{"formula": "RbNaF2", "sg": "R-3m", "xc": "SevenNet-0+D3(BJ) (machine-learned potential)", "remark": "without LO-TO splitting", "highest zone-center phonon [cm-1]": 280}
{"formula": "ZnMgSi2O6", "sg": "R3", "xc": "PBEsol", "remark": "without LO-TO splitting", "highest zone-center phonon [cm-1]": 773}
{"formula": "GeC", "sg": "P3m1", "case": "-4.5% biaxial strain in the (0001) plane", "xc": "r²SCAN", "remark": "without LO-TO splitting", "highest zone-center phonon [cm-1]": 829}
{"formula": "Al3Ti", "sg": "Cmmm", "xc": "PBEsol", "remark": "without LO-TO splitting", "highest zone-center phonon [cm-1]": 364}
{"formula": "Al2InScN4", "sg": "P3m1", "xc": "PET-OMAD-S (machine-learned potential)", "remark": "without LO-TO splitting", "highest zone-center phonon [cm-1]": 768}
{"formula": "ScPb2BiO6", "sg": "Fm-3m", "xc": "AM05", "remark": "without LO-TO splitting", "highest zone-center phonon [cm-1]": 763}
{"formula": "SbGaAl6N8", "sg": "Pm", "xc": "PET-OMAD-S (machine-learned potential)", "remark": "without LO-TO splitting", "highest zone-center phonon [cm-1]": 800}
{"formula": "rock-salt NiO", "xc": "PBE", "remark": "not the ground state; doubtful; without LO-TO splitting", "highest zone-center phonon [cm-1]": 130, "experiment": "highest zone-centre phonon = 399 cm⁻¹ (at room temperature, by infrared reflectivity, on a single crystal)"}
{"formula": "rock-salt GeS", "sg": "Fm-3m", "case": "at 15 GPa", "xc": "LDA", "remark": "without LO-TO splitting", "highest zone-center phonon [cm-1]": 81}
{"formula": "WSe2", "case": "sheet", "xc": "MACE-MPA-0 (machine-learned potential)", "remark": "without LO-TO splitting", "highest zone-center phonon [cm-1]": 296}
{"formula": "VTi3O8", "sg": "Cm", "xc": "MACE-MPA-0+D3(BJ) (machine-learned potential)", "remark": "without LO-TO splitting", "highest zone-center phonon [cm-1]": 810}
{"formula": "HfAg", "sg": "P4/nmm", "xc": "r²SCAN", "remark": "without LO-TO splitting", "highest zone-center phonon [cm-1]": 165}